Relaxed structures from a DFT study of Nb on Sb's site in Sb2Te3 (R-3m)

They can include metastable forms and reference structures, such as a clean host or a free molecule. Learned potentials proposed many of the starting structures, and made any amorphous part.

A periodic cell (NbSb19Te30, charge +2), relaxed in DD-RSH-CAM:
50
Lattice="10.7161 -3.7122 0 -4.2864 2.4748 -10.3073 0 14.8487 0" pbc="T T T"
Te -2.163 6.188 -10.256
Te 2.14 6.168 -10.284
Te 6.418 6.184 -10.262
Te -0.012 9.89 -10.274
Te 4.282 9.902 -10.299
Te 0.132 2.394 -10.182
Te 2.172 13.775 -10.188
Te 4.129 2.404 -10.143
Nb 2.135 1.229 -8.534
Sb 0.056 12.324 -8.362
Sb -2.161 16.125 -8.384
Sb 6.402 1.244 -8.292
Sb -0.054 4.976 -8.306
Sb 4.285 4.951 -8.287
Sb 2.16 8.63 -8.335
Sb -2.136 8.665 -8.273
Sb 6.46 8.66 -8.324
Sb 4.283 12.322 -8.342
Te 2.086 3.478 -6.856
Te 0.176 14.95 -6.888
Te 4.062 0.094 -6.845
Te 6.415 11.181 -6.66
Te -2.184 3.725 -6.615
Te 6.412 3.72 -6.603
Te 0.005 7.412 -6.61
Te 4.308 7.439 -6.632
Te 2.136 11.135 -6.642
Te -2.119 11.184 -6.621
Te 6.424 -1.218 -3.763
Te 8.586 2.464 -3.653
Te 6.461 6.183 -3.664
Te 4.291 9.898 -3.689
Te 8.613 9.924 -3.715
Te 2.175 13.588 -3.687
Te 0.04 2.5 -3.628
Te 4.305 2.498 -3.643
Te 2.153 6.178 -3.606
Te 0.006 9.865 -3.649
Sb 8.565 -2.475 -2.084
Sb 2.11 1.227 -1.969
Sb 6.423 1.247 -2.032
Sb 6.431 8.628 -2.049
Sb 0.026 12.366 -1.963
Sb 4.287 12.371 -2.032
Sb 4.29 4.949 -1.91
Sb 0.016 5.018 -1.935
Sb 8.576 4.964 -1.924
Sb 2.133 8.695 -1.945
Te 10.702 -3.7 -0.012
Te 2.144 11.163 -0.015

A periodic cell (NbSb19Te30, charge +1, net moment 1 μB), relaxed in DD-RSH-CAM:
50
Lattice="10.7161 -3.7122 0 -4.2864 2.4748 -10.3073 0 14.8487 0" pbc="T T T"
Te -2.166 6.195 -10.261
Te 2.141 6.173 -10.284
Te 6.43 6.187 -10.286
Te -0.006 9.884 -10.294
Te 4.281 9.896 -10.306
Te 0.123 2.404 -10.19
Te 4.148 2.416 -10.178
Te 2.156 13.748 -10.225
Nb 2.138 1.238 -8.523
Sb 4.278 12.335 -8.361
Sb -2.143 16.106 -8.383
Sb 6.39 1.245 -8.312
Sb 4.282 4.945 -8.273
Sb -0.041 4.965 -8.29
Sb 2.154 8.642 -8.327
Sb -2.135 8.678 -8.285
Sb 6.451 8.66 -8.319
Sb 0.035 12.367 -8.344
Te 0.157 14.935 -6.856
Te 4.077 0.083 -6.837
Te 2.103 3.511 -6.843
Te 6.41 11.173 -6.668
Te -2.182 3.718 -6.624
Te 6.409 3.719 -6.609
Te -0.004 7.427 -6.605
Te 4.288 7.447 -6.614
Te -2.137 11.195 -6.606
Te 2.136 11.156 -6.644
Te 6.444 -1.216 -3.74
Te 8.587 2.462 -3.654
Te 6.449 6.173 -3.657
Te 0.009 9.862 -3.659
Te 4.295 9.889 -3.691
Te 8.614 9.898 -3.712
Te 2.167 13.594 -3.691
Te 0.042 2.498 -3.634
Te 4.306 2.491 -3.637
Te 2.15 6.161 -3.614
Sb 8.575 -2.475 -2.033
Sb 2.119 1.233 -1.989
Sb 6.428 1.251 -2.027
Sb 6.442 8.642 -2.045
Sb 0.016 12.365 -1.98
Sb 4.291 12.358 -2.032
Sb 0.024 5.006 -1.938
Sb 4.295 4.971 -1.877
Sb 8.573 4.96 -1.932
Sb 2.129 8.667 -1.946
Te -0.007 0.006 -0.015
Te 2.146 11.15 -0.016

A periodic cell (NbSb19Te30, net moment 2 μB), relaxed in DD-RSH-CAM:
50
Lattice="10.7161 -3.7122 0 -4.2864 2.4748 -10.3073 0 14.8487 0" pbc="T T T"
Te -2.153 6.198 -10.276
Te 2.148 6.173 -10.298
Te 6.432 6.192 -10.295
Te -0.005 9.883 -10.297
Te 0.102 2.409 -10.217
Te 4.18 2.418 -10.211
Te 2.149 13.736 -10.237
Nb 2.13 1.226 -8.509
Sb -2.12 16.092 -8.351
Sb 6.383 1.229 -8.301
Sb -0.044 4.941 -8.298
Sb 4.283 4.934 -8.288
Sb 2.151 8.646 -8.34
Sb -2.136 8.667 -8.304
Sb 6.444 8.671 -8.335
Sb 0.019 12.366 -8.326
Sb 4.289 12.355 -8.349
Te 4.114 0.082 -6.819
Te 2.116 3.522 -6.845
Te 0.118 14.915 -6.835
Te 6.403 11.165 -6.655
Te -2.169 3.711 -6.593
Te 6.408 3.717 -6.608
Te -0.008 7.421 -6.622
Te 4.275 7.436 -6.634
Te -2.143 11.183 -6.613
Te 2.131 11.155 -6.644
Te 6.454 -1.221 -3.73
Te 8.598 2.463 -3.657
Te 6.448 6.174 -3.66
Te 0.018 9.877 -3.66
Te 4.29 9.896 -3.688
Te 8.606 9.897 -3.707
Te 2.169 13.606 -3.686
Te 0.035 2.495 -3.628
Te 4.314 2.492 -3.641
Te 2.147 6.169 -3.619
Sb 6.44 8.655 -2.06
Sb 8.586 -2.472 -1.985
Sb 2.131 1.246 -1.983
Sb 6.434 1.247 -1.994
Sb 0.007 12.379 -1.982
Sb 4.3 12.386 -2.029
Sb 0.006 5 -1.943
Sb 4.273 4.961 -1.884
Sb 8.569 4.962 -1.938
Sb 2.127 8.67 -1.944
Te -0.005 0.015 -0.028
Te 8.57 7.423 0
Te 2.14 11.155 -0.012

A periodic cell (NbSb19Te30, charge -2), relaxed in DD-RSH-CAM:
50
Lattice="10.7161 -3.7122 0 -4.2864 2.4748 -10.3073 0 14.8487 0" pbc="T T T"
Te -2.154 6.198 -10.269
Te 2.152 6.165 -10.3
Te 6.411 6.192 -10.283
Te 4.302 9.943 -10.287
Te 2.122 13.759 -10.255
Te 0.15 2.41 -10.226
Te 4.145 2.429 -10.171
Nb 2.121 1.244 -8.492
Sb 6.41 1.214 -8.389
Sb 2.196 8.642 -8.37
Sb 6.485 8.713 -8.384
Sb -2.098 16.108 -8.436
Sb -0.009 4.962 -8.277
Sb -2.131 8.66 -8.31
Sb 0.007 12.316 -8.33
Sb 4.284 12.379 -8.282
Sb 4.305 4.977 -8.206
Te 2.106 3.406 -6.857
Te 0.181 14.954 -6.902
Te 4.079 0.172 -6.836
Te -2.179 3.728 -6.674
Te 6.433 11.199 -6.676
Te 6.429 3.727 -6.632
Te 0.01 7.416 -6.635
Te 4.308 7.462 -6.635
Te -2.132 11.203 -6.628
Te 2.125 11.158 -6.637
Te 6.492 -1.26 -3.717
Te 0.021 9.792 -3.674
Te 4.288 9.865 -3.656
Te 8.604 9.917 -3.691
Te 2.146 13.632 -3.691
Te 4.312 2.435 -3.636
Te 0.026 2.499 -3.587
Te 8.572 2.522 -3.608
Te 2.119 6.115 -3.573
Te 6.429 6.209 -3.641
Sb 2.114 1.228 -1.996
Sb 6.401 1.268 -2.005
Sb 6.417 8.666 -2.041
Sb 4.316 12.335 -2.012
Sb 0.007 12.374 -2.047
Sb 8.535 -2.456 -1.946
Sb -0.037 4.949 -1.896
Sb 4.279 4.992 -1.867
Sb 8.54 4.976 -1.896
Sb 2.058 8.61 -1.929
Te 4.293 7.397 0.001
Te 2.166 11.141 -0.043
Te -0.004 14.825 -0.031

A periodic cell (NbSb19Te30, charge -2, net moment 2 μB), relaxed in DD-RSH-CAM:
50
Lattice="10.7161 -3.7122 0 -4.2864 2.4748 -10.3073 0 14.8487 0" pbc="T T T"
Te 0.084 2.407 -10.257
Te -2.152 6.196 -10.283
Te 2.147 6.165 -10.301
Te 6.433 6.191 -10.288
Te 0.009 9.891 -10.298
Te 4.297 9.916 -10.303
Te 2.149 13.722 -10.272
Te 4.186 2.433 -10.23
Nb 2.123 1.232 -8.516
Sb 2.176 8.654 -8.352
Sb 6.469 8.691 -8.354
Sb 6.385 1.207 -8.299
Sb 0.02 4.919 -8.294
Sb 4.286 4.938 -8.3
Sb -2.112 8.653 -8.312
Sb 0.015 12.382 -8.336
Sb 4.288 12.399 -8.332
Sb -2.116 16.083 -8.341
Te 4.116 0.103 -6.8
Te 2.125 3.532 -6.823
Te 0.098 14.918 -6.838
Te 4.283 7.438 -6.661
Te 2.134 11.164 -6.657
Te 6.407 11.176 -6.655
Te -2.169 3.716 -6.616
Te 6.42 3.715 -6.643
Te 0.006 7.416 -6.642
Te -2.135 11.188 -6.634
Te 6.449 -1.24 -3.725
Te 4.295 9.863 -3.68
Te 8.595 9.898 -3.697
Te 2.164 13.631 -3.673
Te 0.03 2.483 -3.627
Te 4.309 2.492 -3.629
Te 8.594 2.477 -3.627
Te 2.136 6.164 -3.591
Te 6.45 6.172 -3.642
Te 0.024 9.865 -3.648
Sb 8.552 -2.484 -1.969
Sb 6.422 1.233 -1.987
Sb 2.113 1.263 -1.97
Sb 6.415 8.642 -2.044
Sb -0.007 12.391 -2.006
Sb 4.29 12.388 -2.006
Sb 4.254 4.944 -1.877
Sb -0.011 4.976 -1.929
Sb 8.565 4.964 -1.909
Sb 2.117 8.657 -1.941
Te -0.008 0.012 -0.037
Te 2.148 11.162 -0.017
